How well do first-principles methods describe PtGa (P213)?

Formation energy: calculated: a learned potential, on a structure that the potential relaxed and DFT didn't, by a learned potential, on a structure that it relaxed and DFT didn't -0.71 eV/atom | lab: -115 kJ/mol, or -0.594 eV per atom (formation enthalpy, give or take 0.024, by direct synthesis calorimetry); -114.6 kJ/mol, or -0.5939 eV/atom (formation enthalpy, 298 K, direct synthesis calorimetry)